DFT results

At the DFT (r2SCAN) level, Cd4Te3Se in Amm2 shows an atomic volume of 35 Å^3/atom. According to vdW-DF-C09, Rb2LiBi in Cmcm has an atomic volume of 40 Å^3/atom. At the DFT (PBEsol) level, KTaO3 in Pm-3m shows an atomic volume of 13 Å^3/atom. Experiment gives it a volume of 12.69 Å³/atom (298 K, diffraction). At the DFT (r2SCAN) level, In4NAs3 in R3m (under biaxial strain of -0.8% in the (0001) plane) shows an atomic volume of 25 Å^3/atom. According to PET-OMat-S (machine-learned potential), SrRhAl4Si2 in P4/mmm has an atomic volume of 19 Å^3/atom. According to HISS, NaLiO2 in P-6m2 has an atomic volume of 11 Å^3/atom. According to DFT (PBEsol), Sr3BrCl5 in Amm2 has an atomic volume of 26 Å^3/atom. At the WC level, PbSe2 in Pnnm shows an atomic volume of 31 Å^3/atom. At the CHGNet 0.3.0+D3(BJ) (machine-learned potential) level, In6As5N in P31m (under biaxial strain of -1% in the (10-10) plane) shows an atomic volume of 26 Å^3/atom. At the SevenNet-0 (machine-learned potential) level, GeSi6C in R3m (pressure: 5 GPa) shows an atomic volume of 17 Å^3/atom. According to MACE-MPA-0 (machine-learned potential), NaBa2AgBr6 in R3 has an atomic volume of 37 Å^3/atom. At the PBE0 level, Ti3SnO8 in C222 shows an atomic volume of 12 Å^3/atom. According to DFT (LDA), bcc potassium (under biaxial strain of +1% in the (001) plane) has an atomic volume of 59 Å^3/atom. In the lab, unstrained K (Im-3m) shows a volume of 72.23 Å³/atom (78 K, diffraction). At the MACE-MPA-0 (machine-learned potential) level, TaNi2Si2 in I4/mmm shows an atomic volume of 13 Å^3/atom. According to r2SCANh, PbSn4SeTe4 in I4mm (under biaxial strain of +3% in the (100) plane) has an atomic volume of 34 Å^3/atom. At the PET-OMAD-S (machine-learned potential) level, Ge6SiC in P3m1 (under biaxial strain of +1.5% in the (0001) plane) shows an atomic volume of 20 Å^3/atom. At the WC level, Ba2AgN in R3m shows an atomic volume of 28 Å^3/atom. At the AM05 level, VAu in Cmmm shows an atomic volume of 15 Å^3/atom. At the DFT (PBEsol) level, Rb2K2SeS in Pmn21 (-0.5% biaxial strain in the (010) plane) shows an atomic volume of 33 Å^3/atom. According to DFT (r2SCAN), SnPbTe2 in R-3m has an atomic volume of 34 Å^3/atom. At the DFT (PBEsol) level, NiCu2 in I4/mmm (-0.8% [110] uniaxial strain) shows an atomic volume of 11 Å^3/atom. At the rSCAN level, RbKCa2P2 in P4mm shows an atomic volume of 32 Å^3/atom. According to DFT (PBEsol), Na2TlBiI4Br2 in P1 has an atomic volume of 38 Å^3/atom. According to r2SCAN+rVV10, In2CoNiSb2 in R3m (-1% biaxial strain in the (10-10) plane) has an atomic volume of 19 Å^3/atom. According to hybrid DFT (HSE06), B19 TiPt in Pmma (under biaxial strain of +2% in the (001) plane) has an atomic volume of 16 Å^3/atom. When unstrained TiPt (Pm-3m) is measured, the volume is 16.26 Å³/atom (diffraction). According to DFT (r2SCAN), Sr2RuCdO6 in C2/m has an atomic volume of 13 Å^3/atom. According to DFT (PBEsol), NaTe in R3m has an atomic volume of 31 Å^3/atom. At the DFT (r2SCAN) level, Sn7Ge in Cm (pressure: 6 GPa) shows an atomic volume of 30 Å^3/atom. At the OFR2 level, Pt7Al in Fm-3m shows an atomic volume of 15 Å^3/atom. According to hybrid DFT (HSE06), Pb2LaNbO6 in I4/m has an atomic volume of 15 Å^3/atom. According to DFT (LDA), K3In2I5 in C2/m has an atomic volume of 39 Å^3/atom. At the r2SCAN+D4 level, P4Te3 in R-3m (at 1.5 GPa) shows an atomic volume of 22 Å^3/atom.